When Pb substituting for Tl in Tl2SiF6 (Fm-3m) (1 in 8) is calculated with PBE0@PBE, the computed largest energy gap near the Fermi level is 4.440 eV, the computed electronic gap between occupied and empty levels is 1.750 eV, the net spin magnetisation per cell is 1 μB and the maximum spin magnetic moment on a single atom is 0.213 μB.

When PtPdSi2(010) surface (Pmn2_1, #31) (5.5 Å thick film) is calculated with DFT-PBEsol, the specific surface energy is 1.78 J/m2.

When PtCu2(001) surface (P2_1/m, #11) (12.8 Å thick film) is calculated with PET-OMAD-S (machine-learned potential), the specific surface energy is 1.43 J/m2.

We ran DFT-PBE on cubic cesium cadmium bromide and found that its computed band gap is 0.83 eV. In experiments on CsCdBr3 (P63/mmc), the optical gap is 4.1 eV (experimental value quoted from earlier work).

We ran HSE06+D3(BJ)-ATM on a neutral tellurium-site vacancy (site 4 of 5) in BiSb3SeTe5 (Cm, #8) (simulation box of 30 atoms) and found that its computed largest energy gap near the Fermi level is 0.337 eV and its computed electronic gap between occupied and empty levels is 0.337 eV.

When the (110) surface of RuO2 (I41/amd) (5.4 Å film) is calculated with DFT-PBEsol, the specific surface energy is 1.65 J/m2.

We ran SevenNet-0 (machine-learned potential) on A15 Nb3Sb and found that its mean atomic volume is 18.7 Å3/atom. In experiments on Nb3Sb (Pm-3n), the volume is 18.24 Å³/atom (diffraction).

We ran MACE-MPA-0 (machine-learned potential) on TaNb2Ge6 (C222) and found that its bulk modulus B_0 is 183 GPa.

When AlMo(100) surface (Cmmm, #65) (9.9 Å thick film) is calculated with DFT-PBEsol (remark: doubtful), the density of states within about 0.2 eV of the Fermi energy is 0.827 states/eV per atom.

We ran DFT-PBE on a neutral aluminum-site vacancy (site 2 of 3) in ordered Ga0.5Al1.5O3 (Cm, #8) (simulation box of 30 atoms) and found that its average nearest-neighbor outward relaxation at the defect site is 0.203 Å and its largest displacement magnitude among host-lattice atoms is 0.368 Å.

We ran PET-OMat-S (machine-learned potential) on CoNiGeSi (Pmc2_1, #26) and found that its mean atomic volume is 12.7 Å3/atom.

When TeSe(100) surface (C2, #5) (11.1 Å thick film) is calculated with DFT-PBEsol, the computed band gap is 0.00 eV. Experimentally, bulk Se0.5Te0.5 (alloy, P3121) has an optical gap of 0.75 eV (approximate, nominal composition, optical absorption).

We ran PW91 on rubidium incorporated on the strontium sublattice in cubic strontium titanate (1/8 substitution) (remark: doubtful: it includes the strain energy of another functional's geometry) and found that its ΔE_sub is 4.79 eV.

When a two-dimensional crystal of tungsten ditelluride (WTe2) (Pmn2_1, #31) (1 layer thick) is calculated with DFT-PBEsol, the workfunction is 4.34 eV. Experimentally, WTe2 (Pmn21) has a work function of 4.9 eV ((001) face, laser ARPES).

When CsRbSCl6 (F-43m) is calculated with DFT-PBEsol, the a is 10.01 Å.

We ran PBE+D2 on a two-dimensional crystal of CdCl2-type nickel chloride (number of layers: 3) and found that its net magnetic moment μ is 0.67 μB/atom.